GaAlN2 (space group R3m), +2% biaxial strain in the (10-10) plane; HSE06 hybrid DFT; computed direct gap E_g,dir: 3.540 eV
YTiRu2 (space group P4/mmm); PBEsol+DMFT; long-time d-shell moment in the paramagnet (maximum over sites): 0.027 Bohr magnetons; maximum instantaneous local moment of a d shell: 1.544 Bohr magnetons; QP mass enhancement: 1.103
SbAsO2F2 (space group P1); r²SCAN50; computed electronic band gap: 7.18 eV
Ba2GaSbO6 (space group Fm-3m); HSE06 hybrid DFT (remark: doubtful); reciprocal of the direction-averaged inverse hole effective mass: 1.005 m_e
AlSiCN (space group P3m1), +2.4% biaxial strain in the (0001) plane, other dimensions held; DFT-LDA; wavenumber of the lowest-lying optical phonon at the Brillouin zone centre (negative if imaginary): 249.4 cm^-1; average ε_∞: 5.819; directionally averaged long-wavelength refractive index: 2.412; double refraction (n_e − n_o): -0.016
CsVF3 (space group Pm-3m); HSE06 hybrid DFT; conduction-band effective mass: 0.79 m_e
AgHg2InSeS3 (space group Cm); PBEsol+D3(BJ) (remark: doubtful: it includes the strain energy of another functional's geometry); E_f: -0.28 eV per atom
MnSiO3 (space group R-3); DFT (PBEsol) (remark: doubtful); reciprocal of the direction-averaged inverse hole effective mass: 4.003 m_e
TiW3B4 (space group Pmm2); r2SCAN meta-GGA; theoretical density: 12.97 g cm⁻³; mean nearest-neighbor separation: 2.088 Å; cell length a: 3.081 Å; lattice parameter b: 3.177 Å; unit-cell parameter c: 8.406 Å; ⟨d⟩ from the Ti site to its 7 NNs: 2.339 Å
Bi2GeO5 (space group Cmc21), +3% biaxial strain in the (001) plane; DFT (PBEsol); cell volume per atom: 15.1 A^3/atom; vs observed: unstrained Bi2GeO5 (Cmc21): volume = 14.46 Å³/atom (diffraction)
Ca2NiPtGa (space group Imm2), at 1.5 GPa; DFT (PBEsol) (remark: without LO-TO splitting); top zone-centre optical mode: 240 cm^-1
ZrSnTe4 (space group I-4), on the lattice of TiSnTe4; r2SCAN meta-GGA; wavenumber of the lowest-lying optical phonon at the Brillouin zone centre (negative if imaginary): 37.07 cm^-1
SrSnF6 (space group R-3); PET-MAD-S 1.6 (machine-learned potential); arithmetic mean of the Voigt and Reuss shear moduli: 25.04 GPa; isotropic Young's modulus in the Voigt–Reuss–Hill (VRH) scheme: 64.47 GPa; elastic constant C11: 86.02 GPa; elastic constant C12: 38.70 GPa; elastic constant C13: 20.17 GPa; elastic constant C33: 126.1 GPa
CsTlTaSI5 (space group Imm2); DFT-LDA; cell volume per atom: 35.4 A^3/atom
Sc3Pd2Ni (space group P4/mmm), -3% uniaxial strain along [110]; HSE06 hybrid DFT (remark: doubtful); total energy per atom referenced to zero strain: 6.345 meV per atom
MnTe2 (space group P-3m1); r²SCAN+rVV10 (remark: without LO-TO splitting); top zone-centre optical mode: 228 cm^-1; vs observed: MnTe2 (Pa-3): highest zone-centre phonon = 183 cm⁻¹ (single crystal, polarised Raman scattering)
Y3PdCd2 (space group P4/mmm); HSE06 hybrid DFT; near-Fermi-level density of states (DOS, window half-width ≈ 0.2 eV): 0.485 states/eV per atom; arithmetic mean of the Voigt and Reuss shear moduli: 31.30 GPa; isotropic Young's modulus in the Voigt–Reuss–Hill (VRH) scheme: 81.12 GPa; elastic constant C11: 112.5 GPa; elastic constant C12: 38.48 GPa; elastic constant C13: 52.66 GPa
CaPdAgGa (space group R3m); r²SCAN+SOC; cell volume per atom: 20.9 A^3/atom
MoO2 (space group R3m); r²SCAN+D3(BJ); cell volume per atom: 11.2 A^3/atom; vs observed: MoO2 (P21/c): volume = 10.96 Å³/atom (diffraction)
2H-MoTe2 (space group P63/mmc), +2.25% uniaxial strain along [1-100]; r²SCAN+rVV10; cell volume per atom: 26.1 A^3/atom; vs observed: unstrained MoTe2 (P63/mmc): volume = 24.96 Å³/atom (diffraction)
BaSrZnSb2 (space group Cmc21); r2SCAN meta-GGA; E_f: -1.04 eV per atom
Cd4ZnSe5 (space group I-4m2); r2SCAN meta-GGA; cell volume per atom: 27.5 A^3/atom
TiNbAl4 (space group F-43m); rev-vdW-DF2; computed electronic band gap: 0.00 eV
BaPtSe6 (space group P-1); DFT (PBEsol); bulk elastic modulus: 22 GPa